{"compound": "sinoite (Si₂N₂O)", "system": "(110) surface, 9.4 Å thick film", "method": "HSE06@PBE", "calculated smallest direct gap [eV]": 5.283}
{"compound": "GaAlN2", "space_group": "P3m1", "system": "O substituting for N (next to 1 Al and 3 Ga), 1 in 18", "method": "LDA", "remark": "doubtful: it includes the strain energy of another functional's geometry", "substitution energy [eV]": -0.2}
{"compound": "hcp Pt", "space_group": "P63/mmc", "system": "Pd substituting for Pt, 1 in 36", "method": "PBE", "substitution energy [eV]": 0.0}
{"compound": "NbSiC₂", "space_group": "P6₃mc", "method": "PBEsol", "lattice constant a [Å]": 3.195, "lattice constant c [Å]": 22.02}
{"compound": "SrCaTi₂O₆", "space_group": "I4̄2m", "method": "PBEsol", "formation energy [eV per atom]": -3.2}
{"compound": "TiSnSe₄", "space_group": "P2/m", "system": "2D sheet, 2 monolayers", "method": "PBE", "remark": "doubtful", "density of states at the Fermi level [states/eV per atom]": 0.214}
{"compound": "Zr₂Ag", "space_group": "I4/mmm", "system": "neutral point defect Vac_Zr, 27-atom supercell", "method": "PBE", "mean outward shift of the defect site's first shell of neighbours [Å]": -0.047, "largest shift of a host atom [Å]": 0.149}
{"compound": "BiIn₂SbTe₆", "system": "2D sheet", "method": "PBE", "lattice constant a [Å]": 4.350, "lattice constant b [Å]": 7.470, "mean distance to the nearest neighbour [Å]": 3.000, "height between the outermost atoms [Å]": 7.308, "mean distance from In to its 6 nearest neighbours [Å]": 3.051}
{"compound": "TiIrSi", "space_group": "Pnma", "method": "PBEsol", "lattice constant a [Å]": 6.209, "lattice constant b [Å]": 3.845, "lattice constant c [Å]": 7.185}
{"compound": "Cd₃S₂Se", "space_group": "Cm", "system": "point defect Te_Se (site 1 of 2), substitution level 1/6", "method": "r²SCAN+D3(BJ)-ATM", "substitution energy [eV]": 0.6}
{"compound": "chalcopyrite LiGaTe2", "space_group": "I-42d", "system": "Cd substituting for Ga, 1 in 10", "method": "LDA", "remark": "doubtful: it includes the strain energy of another functional's geometry", "substitution energy [eV]": 0.9}
{"compound": "CrB-type NbB", "system": "(001) surface, 7.9 Å thick film", "method": "PBE", "remark": "doubtful: it includes the strain energy of another functional's geometry", "surface energy [J/m²]": 3.2}
{"compound": "SnGe", "space_group": "F-43m", "method": "PBEsol", "remark": "doubtful: it includes the strain energy of another functional's geometry", "formation energy [eV per atom]": 0.0}
{"compound": "HfSeTe", "space_group": "P3̄m1", "system": "2D sheet, 4 monolayers", "method": "PBE", "work function [eV]": 4.7}
{"compound": "TaSiC₂", "space_group": "R3m", "system": "point defect N_C (next to 3 Si and 1 Ta), substitution level 1/14", "method": "PBEsol", "density of states within about 0.4 eV of the Fermi level [states/eV per atom]": 0.357}
{"compound": "CoTi", "space_group": "Pm3̄m", "system": "(110) surface, 8.3 Å thick film", "method": "r2SCAN", "remark": "doubtful", "work function [eV]": 4.2}
{"compound": "TaN", "system": "(10-10) film, about 8 Å thick, with W for the outermost Ta", "method": "r2SCAN", "density of states within about 0.2 eV of the Fermi level [states/eV per atom]": 0.707}
{"compound": "MgSn2GeO4", "space_group": "Pm", "method": "rVV10", "calculated band gap [eV]": 1.0}
{"compound": "MnFe2Pt2Ni7", "space_group": "Pmm2", "method": "PBE", "lattice constant a [Å]": 3.643, "lattice constant b [Å]": 3.671, "lattice constant c [Å]": 10.89}
{"compound": "fcc Ti", "method": "PBEsol", "volume [Å³ per atom]": 17, "experimental value": "Ti (P63/mmc): volume = 17.64 Å³/atom (diffraction)"}
{"compound": "ordered Mg₀.₅Zn₀.₅O", "space_group": "P4/mmm", "method": "LDA", "lattice constant a [Å]": 2.970, "lattice constant c [Å]": 4.190, "density [g/cm³]": 5.469, "mean distance to the nearest neighbour [Å]": 2.095, "shortest distance between two atoms [Å]": 2.095}
{"compound": "Ge₂BiSbTe₅", "space_group": "Cm", "system": "(010) surface, 6.1 Å thick film", "method": "PBEsol", "calculated smallest direct gap [eV]": 0.688}
{"compound": "ordered In₀.₅Ga₀.₅N", "space_group": "I4̄2d", "system": "(110) surface, 5.1 Å thick film", "method": "HSE06@PBE", "calculated band gap [eV]": 1.5, "experimental value": "In0.5Ga0.5N (alloy, wurtzite, P63mc): band gap = 1.75 eV (film, 295 K, optical absorption)"}
{"compound": "B2 CsI", "system": "(110) surface, 13.2 Å thick film", "method": "MACE-MPA-0 (machine-learned potential)", "surface energy [J/m²]": 0.1}
{"compound": "KInS2", "space_group": "I-42d", "method": "PET-OMAD-S (machine-learned potential)", "formation energy [eV per atom]": -0.9}
{"compound": "stishovite (SiO₂)", "space_group": "P4₂/mnm", "system": "(110) surface, 6.0 Å thick film", "method": "BKS (force field)", "surface energy [J/m²]": 2.7, "experimental value": "SiO2 (amorphous): mean surface energy = 0.259 J/m² (296 K, heat of solution)"}
{"compound": "InGa₂Al₃N₆", "space_group": "Cm", "system": "neutral point defect Vac_Al (site 2 of 3), pure-element reservoirs, 36-atom supercell", "method": "r2SCAN", "formation energy [eV]": 9.3}
{"compound": "NaNbCl₆", "space_group": "P2₁/c", "system": "2D sheet, 2 monolayers", "method": "PBE+D3(BJ)", "mean distance to the nearest neighbour [Å]": 2.416, "height between the outermost atoms [Å]": 18.82, "mean spacing of the layers [Å]": 9.461}
{"compound": "awaruite (Ni₃Fe)", "method": "PBE", "lattice constant a [Å]": 3.541, "density [g/cm³]": 8.671, "mean distance to the nearest neighbour [Å]": 2.504, "shortest distance between two atoms [Å]": 2.504, "experimental value": "a = 3.555 Å (L1_2)"}
{"compound": "ordered Cd₀.₅Zn₀.₅O", "space_group": "P3m1", "system": "(112̄0) surface, 8.4 Å thick film", "method": "HSE03", "ionization energy [eV]": 6.4}
{"compound": "ZrMoN₂", "space_group": "P6̄m2", "system": "point defect Hf_Zr, 11.1% Hf doping", "method": "r2SCAN", "lattice constant a [Å]": 2.983, "lattice constant c [Å]": 5.685, "mean distance from the doped site to its 6 nearest neighbours [Å]": 2.299, "change in volume per atom [%]": -0.252}
{"compound": "TaVWN3", "space_group": "P-6", "system": "Nb substituting for Ta, 16.7% Nb", "method": "PBEsol", "density of states within about 0.4 eV of the Fermi level [states/eV per atom]": 0.557}